First-principles data

In5 N4 P1 (R3m, no. 160) | DFT-r2SCAN | average DOS within approximately ±0.2 eV of the Fermi level 0.064 states/eV per atom
Al3 As2 In1 N2 (Cm, no. 8) | DFT-HSE06 | average DOS within approximately ±0.2 eV of the Fermi level 0.040 states/eV per atom
Bi2 Ge1 S5 Sn1 (R3m, no. 160) | r²SCAN+rVV10 | average DOS within approximately ±0.2 eV of the Fermi level 0.099 states/eV per atom
Cd1 Sb2 (I4122, no. 98), +1.5% biaxial strain parallel to (110), zero out-of-plane strain | DFT (LDA) | average DOS within approximately ±0.2 eV of the Fermi level 0.148 states/eV per atom | strain energy E_s 4.261 meV per atom | mean biaxial stress (tension positive) 1.394 GPa
tetragonal germanium phosphide | optB88-vdW | average DOS within approximately ±0.2 eV of the Fermi level 0.231 states/eV per atom | Fermi-surface average of v_F 13.69 10⁵ m/s | polarization-averaged intraband plasma energy 7.769 eV | intraband plasma energy for polarisation parallel to the basal plane 9.308 eV | Drude plasma frequency for light polarized along c 2.794 eV | orientation-averaged ρλ product 11.54 10⁻¹⁶ Ω m²
Ga1 Pt2 Sr1 Ti1 (I-4m2, no. 119), (001) biaxial strain, ε = -1% | DFT-PBEsol | average DOS within approximately ±0.2 eV of the Fermi level 0.971 states/eV per atom | strain energy E_s 1.419 meV per atom | mean biaxial stress (tension positive) -1.288 GPa
NbSiC2 (R3m) | DFT (LDA) | average DOS within approximately ±0.2 eV of the Fermi level 0.471 states/eV per atom | Fermi-surface average of v_F 3.301 10⁵ m/s
Cd1 Sc1 Zn1 Zr1 (P4mm, no. 99) | PBEsol+SOC | average DOS within approximately ±0.2 eV of the Fermi level 0.896 states/eV per atom
B2 Cr2 In1 (Cmmm, no. 65), +4.5% [010] uniaxial strain, lateral dimensions fixed | r²SCAN+rVV10 | average DOS within approximately ±0.2 eV of the Fermi level 0.727 states/eV per atom
IrPd (R-3m) | HISS | average DOS within approximately ±0.2 eV of the Fermi level 0.721 states/eV per atom | Fermi-surface average of v_F 7.162 10⁵ m/s
As1 Sc2 Te1 (R-3m, no. 166) | DFT (LDA) | average DOS within approximately ±0.2 eV of the Fermi level 0.441 states/eV per atom | Fermi-surface average of v_F 4.986 10⁵ m/s
Ni1 Pt1 Ru4 (Cmmm, no. 65), fixed Fe4PtNi cell | DFT-PBEsol | average DOS within approximately ±0.2 eV of the Fermi level 0.856 states/eV per atom
L12 CrPt3 (Pm-3m), +1.5% biaxial strain in the (001) plane | DFT-PBEsol | average DOS within approximately ±0.2 eV of the Fermi level 1.213 states/eV per atom | Fermi-surface average of v_F 2.905 10⁵ m/s | spin polarization near E_F 57.84 % | maximum site-projected spin moment 2.709 μB | strain energy E_s 7.079 meV per atom | mean biaxial stress (tension positive) 5.005 GPa [observed: unstrained CrPt3 (Pm-3m): ordered moment = 2.88 μB (for Cr, polarized neutron diffraction)]
Au5 Cr2 Ir1 (I4/mmm, no. 139) | PBEsol+SOC | average DOS within approximately ±0.2 eV of the Fermi level 0.663 states/eV per atom | maximum site-projected spin moment 3.445 μB | maximum absolute m_orb over all atomic sites 0.164 μB
W4Si3Ge (C2/m), on the lattice of Ti4Si3Ge | optB86b-vdW (remark: doubtful: a control may not isolate what it is meant to, or may not be quite as described) | average DOS within approximately ±0.2 eV of the Fermi level 0.733 states/eV per atom
Sn2GePb5 (Cmm2), +1% biaxial strain in the (001) plane | DFT-r2SCAN | average DOS within approximately ±0.2 eV of the Fermi level 0.201 states/eV per atom | strain energy E_s 0.990 meV per atom | mean biaxial stress (tension positive) 0.398 GPa
Ba2 Ge1 Ni1 (R3m, no. 160), fixed Ba2PdGe cell | DFT-HSE06 | average DOS within approximately ±0.2 eV of the Fermi level 0.443 states/eV per atom | Fermi-surface average of v_F 3.587 10⁵ m/s
Ge1 In1 Pt6 (P4/mmm, no. 123) | DFT (LDA) | average DOS within approximately ±0.2 eV of the Fermi level 0.538 states/eV per atom
S1 Sc3 Se2 (Immm, no. 71), under uniaxial strain of -1% in the [001] direction | DFT-r2SCAN | average DOS within approximately ±0.2 eV of the Fermi level 0.507 states/eV per atom | strain energy E_s 0.657 meV per atom | stress along the uniaxial loading direction (positive for tension) -1.026 GPa
N3 Ti1 V1 Zr1 (Imm2, no. 44) | DFT-PBEsol | average DOS within approximately ±0.2 eV of the Fermi level 0.552 states/eV per atom | arithmetic mean of the Voigt and Reuss shear moduli 149.3 GPa | E_VRH 381.1 GPa | polarization-averaged intraband plasma energy 5.431 eV | orientation-averaged ρλ product 7.884 10⁻¹⁶ Ω m² | Hill-averaged Poisson ratio 0.276
Pt2 Te1 (P63/mmc, no. 194), +4.5% [1-100] uniaxial strain, lateral dimensions fixed | DFT-PBEsol | average DOS within approximately ±0.2 eV of the Fermi level 0.508 states/eV per atom | strain energy E_s 24.30 meV per atom | stress along the uniaxial loading direction (positive for tension) 8.706 GPa
Mo1 Zr2 (C2/m, no. 12) | DFT-r2SCAN | average DOS within approximately ±0.2 eV of the Fermi level 1.303 states/eV per atom | Fermi-surface average of v_F 3.334 10⁵ m/s | polarization-averaged intraband plasma energy 5.093 eV | orientation-averaged ρλ product 8.144 10⁻¹⁶ Ω m²
NiTe2 (nickel ditelluride) (Pnnm, no. 58) | LAK | average DOS within approximately ±0.2 eV of the Fermi level 0.569 states/eV per atom
Al1 As1 Ga1 N1 (R3m, no. 160) | DFT-r2SCAN | average DOS within approximately ±0.2 eV of the Fermi level 0.100 states/eV per atom | polarization-averaged intraband plasma energy 1.843 eV | intraband plasma energy for polarisation parallel to the basal plane 1.958 eV | Drude plasma frequency for light polarized along c 1.587 eV | orientation-averaged ρλ product 68.56 10⁻¹⁶ Ω m² | product of resistivity and electron mean free path in the ab plane 57.50 10⁻¹⁶ Ω m²